DFT results

crystal & space group & case & experiment & method & remark & result \\
\hline
(110)-oriented Ti3NbN4 surface & No. 123 & 10.8 Å slab & - & MACE-MPA-0 (machine-learned potential) & - & surface energy σ 1.13 J/m2 \\
TiFeB2 & No. 31 & neutral iron-on-titanium antisite defect, supercell size: 32 atoms, reference: pure elements & - & MACE-MPA-0 (machine-learned potential) & not the ground state & formation enthalpy 1.44 eV \\
γ′-Ni3Al & Pm-3m & (111) surface, 4.1 Å film & - & DFT-r2SCAN & - & D(E) averaged from about 0.2 eV below to about 0.2 eV above EF 0.696 states/eV per atom; spin polarisation in the vicinity of the Fermi level -56.75 %; highest spin moment of any atom 0.484 μB \\
monoclinic Ga2Se3 & - & neutral gallium vacancy (site 2 of 2), simulation box of 30 atoms & - & DFT-r2SCAN & - & total spin moment ms of the cell 0.999 μB; highest spin moment of any atom 0.239 μB \\
Te & Pm-3m & (001) surface, 12.8 Å film & - & DFT-PBEsol & doubtful: it includes the strain energy of another functional's geometry & surface energy σ 0.31 J/m2 \\
MgCdZn2O4 & No. 8 & substitutional iron on the zinc site (site 2 of 2), 1 out of 8 & - & DFT-PBEsol & doubtful: it includes the strain energy of another functional's geometry & energy of substitution 1.17 eV \\
TiTaAl2 & No. 47 & - & - & DFT-PBEsol & - & ΔHf -0.33 eV/atom \\
chalcopyrite LiInSe2 & - & - & - & PET-OMAD-S (machine-learned potential) & - & volume per atom 25.8 Å^3/atom \\
(001)-oriented Co surface & No. 225 & 8.7 Å slab & Co (fcc, Fm-3m): work function = 5 eV & vdW-DF-cx & - & work function Φ 4.48 eV \\
(010)-oriented Na2ZnGeO4 surface & No. 12 & 7.6 Å slab & - & SevenNet-l3i5 (machine-learned potential) & - & surface energy σ 0.78 J/m2 \\
hcp Al & - & - & - & DFT-PBE & - & D(E) averaged from about 0.4 eV below to about 0.4 eV above EF 0.419 states/eV per atom \\
(010)-oriented ZnAs surface & No. 61 & 11.0 Å slab & bulk ZnAs (Pbca): band gap = 0.9 eV (diffuse reflectance) & HSE06@PBE & - & calculated electronic band gap 1.35 eV \\
TiPtSi2 & No. 6 & neutral platinum vacancy (next to 4 Pt and 6 Si), supercell size: 32 atoms, reference: pure elements & - & DFT-PBEsol & - & formation enthalpy 2.20 eV \\
GeS2 & No. 137 & nanosheet, number of layers: 1 & - & HSE06@PBE & - & calculated smallest valence-to-conduction band gap at the same k-point 2.780 eV \\
Sc3Al2InN6 & No. 8 & - & - & DFT-r2SCAN & - & D_calc 4.980 g/cm3; mean NN distance 2.097 Å; lattice parameter a 16.08 Å; cell length b 3.114 Å; cell length c 5.470 Å; β angle of the conventional unit cell 109.3 degrees \\
LiSbF2Br2 & Pmn21 & (100) surface, 5.9 Å film & - & DFT (LDA) & - & VBM depth below vacuum 6.28 eV \\
SiSn & P63/mmc & - & - & DFT-PBEsol & - & volume per atom 26.8 Å^3/atom \\
bcc Ag & - & - & - & r²SCAN+D3(BJ) & - & elastic stiffness constant C11 105.2 GPa; elastic stiffness constant C12 114.0 GPa; elastic stiffness constant C44 63.63 GPa \\
1T-SnSe2 & - & nanosheet, layer count 3 & SnSe2 (P-3m1): electron affinity = 5.18 eV (n-type) & PBE+D3(BJ) & - & CBM depth below vacuum 5.28 eV \\
BaCdPF & P4/nmm & (100) surface, 4.3 Å film & - & HSE06@PBE & - & CBM depth below vacuum 2.58 eV \\
(100)-oriented SrHBr surface & No. 129 & 10.5 Å slab & - & PBE+D3 & - & VBM depth below vacuum 5.43 eV \\
NiCuAl5 & R3m & neutral Ni-on-Cu antisite, 28-atom cell, from the pure elements & - & r²SCAN+rVV10 & - & formation enthalpy -0.55 eV \\
RhCo & No. 166 & substitutional gold on the rhodium site, 1 out of 16 & - & r²SCAN+rVV10 & - & D(E) averaged from about 0.4 eV below to about 0.4 eV above EF 0.960 states/eV per atom; spin polarisation in the vicinity of the Fermi level -54.97 %; highest spin moment of any atom 2.189 μB \\
SnSi2N4 & No. 11 & - & - & DFT-r2SCAN & - & calculated smallest valence-to-conduction band gap at the same k-point 2.835 eV \\